Simulation summary

| Formula | Space group | System | Functional | Remark | Result | experiment |
|---|---|---|---|---|---|---|
| InVO4 | I41/a | +1.5% uniaxial strain along [110] | DFT (PBEsol) | - | E(ε) − E(0) 0.712 meV per atom; uniaxial stress σ (positive in tension) 1.486 GPa | - |
| CdSn2CuO4 | No. 99 | at 2 GPa | DFT (r2SCAN) | doubtful | DOS within ~0.2 eV of EF 0.114 states/eV per atom | - |
| Al2CO | No. 187 | at 6 GPa | PBE0@PBE | - | theoretical energy gap 3.82 eV | - |
| 4H-SiC | - | biaxially strained by -2.4% in the (0001) plane | PET-OMAD-S+D3(BJ) (machine-learned potential) | - | E(ε) − E(0) 22.54 meV per atom; mean in-plane normal stress in the tension-positive convention -15.38 GPa | - |
| In3GaAs3Bi | No. 38 | - | DFT (PBEsol) | - | Hill-averaged shear modulus GH 20.80 GPa; polycrystalline Young's modulus (Hill) 54.69 GPa; Poisson's ratio (Hill) 0.315; polycrystalline longitudinal elastic wave velocity vl 3.566 km s⁻¹; polycrystalline transverse sound velocity 1.853 km s⁻¹; Debye temperature from elastic constants 200.8 K | - |
| B5P3As2 | No. 160 | +1.5% [0001] uniaxial strain | DFT (PBEsol) | without LO-TO splitting | top zone-centre optical mode 771 cm-1 | - |
| AlGa3P4 | No. 215 | - | DFT (r2SCAN) | - | electron band mass 0.32 m0 | - |
| CoIr2 | No. 164 | biaxially strained by +2% in the (0001) plane | PET-OMat-S (machine-learned potential) | - | atomic volume 13.9 Å3/atom | - |
| Ta5W5N12 | No. 150 | - | r²SCAN+rVV10 | - | DOS within ~0.4 eV of EF 0.344 states/eV per atom | - |
| Ga4PAsSb2 | No. 8 | - | r²SCAN+rVV10 | - | hole effective mass (harmonic mean over directions) 0.102 m0 | - |
| zinc-blende FeO | - | - | hybrid DFT (HSE06) | not the ground state | magnetization M 2.03 μ_B/atom | - |
| Li2CuSb | No. 216 | - | hybrid DFT (HSE06) | - | theoretical energy gap 1.03 eV | - |
| zinc-blende ZnSe | - | biaxially strained by +3% in the (001) plane | Stillinger-Weber (force field) | - | atomic volume 23.4 Å3/atom | unstrained ZnSe (F-43m): volume = 22.55 Å³/atom (diffraction) |
| SiGe | P63/mmc | on the lattice of SiSn | DFT (PBEsol) | - | DOS within ~0.2 eV of EF 0.554 states/eV per atom; Hill-averaged shear modulus GH 15.55 GPa; polycrystalline Young's modulus (Hill) 38.57 GPa; elastic constant C11 44.14 GPa; elastic constant C12 6.51 GPa; elastic constant C13 19.34 GPa | - |
| rock-salt AlN | - | biaxially strained by -0.8% in the (111) plane | PBE+D2 | - | theoretical minimum direct band gap 5.800 eV | AlN (F-43m): smallest direct gap = 5.93 eV (film, spectroscopic ellipsometry) |
| WMoO6 | P4/mmm | at 10 GPa | DFT (PBEsol) | - | volume change -3.880 % | - |
| AgInNF | No. 160 | - | PET-MAD-S 1.6 (machine-learned potential) | doubtful: it includes the strain energy of another functional's geometry | enthalpy of formation -0.53 eV/atom | - |
| LaAgO2 | No. 166 | -2% [0001] uniaxial strain | DFT (LDA) | without LO-TO splitting | top zone-centre optical mode 620 cm-1 | - |
| Co4GeSi | No. 187 | - | DFT (r2SCAN) | - | DOS within ~0.2 eV of EF 0.818 states/eV per atom | - |
| ZrSe2 | - | 2D sheet | optB88-vdW | - | in-plane ⟨Y2D⟩ 64.32 N/m | - |
| TiTaRuPt | Pmmm | - | DFT (r2SCAN) | - | DOS within ~0.2 eV of EF 0.908 states/eV per atom; mean Fermi velocity ⟨vF⟩ 4.533 10⁵ m/s | - |
| Ag3Cu3In2 | No. 25 | - | PET-OMat-S (machine-learned potential) | - | bulk modulus 90 GPa | - |
| rhombohedral perovskite BiAlO3 | - | under biaxial strain of -2.25% in the (0001) plane, other dimensions fixed | DFT (PBEsol) | - | electron band mass 0.36 m0 | - |
| BaPd2PAs | No. 123 | biaxially strained by +1% in the (001) plane | DFT (PBEsol) | - | atomic volume 21.0 Å3/atom | - |